According to r2SCAN+U, LiV2O5 [#31] has an atomic volume of 11.8 A^3/atom. Experiment gives LiV2O5 (Cmcm) a volume of 12.53 Å³/atom (diffraction).
At the HSE06 level, LuZn3As3 [#194] shows an atomic volume of 21.3 A^3/atom.
At the HSE06 level, Cd2GeS4 [I-42m] shows an atomic volume of 25.7 A^3/atom.
According to r2SCAN+rVV10, Sr2CaRh [#63] has an atomic volume of 34.4 A^3/atom.
According to r²SCAN, TaV2C [#63] has an atomic volume of 11.8 A^3/atom.
According to r²SCAN, Sr3Ga2O6 [#166] has an atomic volume of 16.2 A^3/atom.
According to r2SCAN+rVV10, Cu2HgSiSe3S [#8] has an atomic volume of 21.3 A^3/atom.
According to r²SCAN, ZrAuCd [#194] has an atomic volume of 19.8 A^3/atom.
According to r2SCAN+U, Ba3Mo2O8 [#5] has an atomic volume of 16.9 A^3/atom.
According to r2SCANh, Ag2HgSiSe2S2 [#5] has an atomic volume of 24.0 A^3/atom.
According to r²SCAN, ScIrO4 [P2/c] has an atomic volume of 11.3 A^3/atom.
At the r2SCAN+rVV10 level, La3HfBi5 [#193] shows an atomic volume of 30.1 A^3/atom. Experiment gives it a volume of 29.77 Å³/atom (293 K, diffraction).
At the r²SCAN level, YMg2Cr3S8 [#166] shows an atomic volume of 20.2 A^3/atom.
According to r2SCANh, orthorhombic perovskite CaZrO3 has an atomic volume of 12.8 A^3/atom. Experiment gives it a volume of 12.87 Å³/atom (diffraction).
According to r²SCAN, Ni5Ge [#65] has an atomic volume of 10.9 A^3/atom.
At the r²SCAN level, CaIrO3 [Cmcm] shows an atomic volume of 11.3 A^3/atom. As measured, it has a volume of 11.34 Å³/atom (diffraction).